compound, symmetry, lab value, functional, "κ_ph,a (300 K, r2SCAN BTE) [W/mK]", BTE-calculated b-direction phonon thermal conductivity κ_ph at 300 K in r2SCAN [W/mK], c-axis κ_lat at 300 K from first-principles Boltzmann transport (r²SCAN) [W/mK], r2SCAN BTE mean free path Λ_50 at 50% thermal conductivity accumulation at 300 K [nm], r2SCAN-BTE orientationally averaged lattice thermal conductivity at 300 K in the isotopically pure limit [W/mK], "Γ_4ph/Γ_total of heat-carrying phonons at 300 K (r2SCAN, BTE) [%]"
CuBe3AlO5, P63mc, -, DFT-r2SCAN, 109.53, 109.53, 49.29, 50.6, 92.40, 4.8
BeGeP2, Pna2_1, -, DFT-r2SCAN, 52.62, 52.72, 52.32, 473.3, 62.53, 4.9
CaAlTiN3, P21, -, DFT-r2SCAN, 15.22, 18.36, 16.28, 92.2, 16.81, 3.2
silver indium telluride AgIn5Te8, P-42m, "thermal conductivity 1.08 W/(m K) (polycrystal, 295 K, laser flash)", r²SCAN+rVV10, 2.19, 2.19, 1.06, 32.4, 1.83, 17.2